{"formula": "trigonal ordered Ge0.375Si0.625", "sg": "P3m1", "xc": "PET-OMAD-S (machine-learned potential)", "atomic volume [A^3/atom]": 20.9}
{"formula": "PtNiGe", "sg": "P63/mmc", "xc": "PBE", "formation energy per atom [eV/atom]": -0.21}
{"formula": "tetragonal lead titanium tin oxide PbTi2SnO6", "sg": "P4/mmm", "xc": "PBE", "remark": "without LO-TO splitting", "top zone-centre optical mode [cm⁻¹]": 678}
{"formula": "orthorhombic titanium tantalum carbide TiTaC2", "sg": "Pmmn", "case": "ε_[100] = +1.6%, uniaxial", "xc": "r2SCAN+SOC", "electronic DOS in a window of about ±0.2 eV centered on the Fermi energy [states/eV per atom]": 0.285, "E_strain [meV atom⁻¹]": 4.509, "uniaxial stress σ (positive in tension) [GPa]": 8.268}
{"formula": "cubic Ag1 Br6 Rb2 Sb1", "sg": "Fm-3m", "case": "in the unit cell of K2AgSbBr6", "xc": "LAK", "reciprocal of the direction-averaged inverse hole effective mass [m₀]": 0.340}
{"formula": "tetragonal Mn1 O9 P2 Zn2", "sg": "I4cm", "xc": "PBE+U", "atomic volume [A^3/atom]": 13.5}
{"formula": "Cu2AuBi", "sg": "F-43m", "xc": "PBE", "formation energy per atom [eV/atom]": 0.30}
{"formula": "Ti2NbVO8", "sg": "Cmm2", "case": "at 3 GPa", "xc": "RPBE", "net magnetization [μB per atom]": 0.16}
{"formula": "orthorhombic ordered Cd0.5Hg0.5Te", "sg": "Pmc21", "case": "ε_[100] = +1.2%, uniaxial", "xc": "AM05", "atomic volume [A^3/atom]": 35.2}
{"formula": "rhombohedral Bi1 In5 Sb4", "sg": "R3m", "xc": "PET-OMat-S+D3(BJ) (machine-learned potential)", "atomic volume [A^3/atom]": 35.8}
{"formula": "ScAl3O6", "sg": "Cm", "xc": "r²SCAN", "atomic volume [A^3/atom]": 10.3}
{"formula": "orthorhombic hafnium germanate", "sg": "Cmmm", "case": "(010) biaxial strain, ε = -0.8%", "xc": "PBEsol", "atomic volume [A^3/atom]": 10.8, "lab value": "unstrained HfGeO4 (I41/a): volume = 10.34 Å³/atom (diffraction)"}